At the PBE0@PBE level, LaBiAl2O6 (space group I-42m) (+3.6% biaxial strain in the (001) plane) shows a calculated smallest direct gap of 4.617 eV. At the PBE0@PBE level, monoclinic Ge2Bi2Te5 (space group Cm) (+1% equibiaxial strain in (100)) (remark: doubtful: the step to a band edge, which was taken from another method's bands, may not hold here) shows a calculated smallest direct gap of 1.275 eV. According to PBEsol0, rhombohedral ScInO3 (space group R3c) has a calculated smallest direct gap of 5.062 eV. At the GGA-PBEsol level, neighborite (MgNaF3) shows a calculated smallest direct gap of 6.872 eV. In experiments on HfLaNO2 (Pnma), the band gap is 3.35 eV. According to mBJ, orthorhombic HfLaNO2 (space group Pmma) has a calculated smallest direct gap of 1.866 eV. According to GW (G0W0@PBE), orthorhombic Al3P2As (space group Imm2) (ε_[001] = -1%, uniaxial) has a calculated smallest direct gap of 2.316 eV. In the lab, ZnS (F-43m) shows a band gap of 3.54 eV (zincblende, 300 K, direct). At the HSE06@PBE level, sphalerite (ZnS) shows a calculated smallest direct gap of 3.550 eV. When unstrained HfSe2 (1T, P-3m1) is measured, the smallest direct gap is 2.02 eV (reflectivity). According to GW (G0W0@PBE), 1T-HfSe2 (space group P-3m1) (+0.75% [11-20]/[0001] shear strain) has a calculated smallest direct gap of 2.109 eV.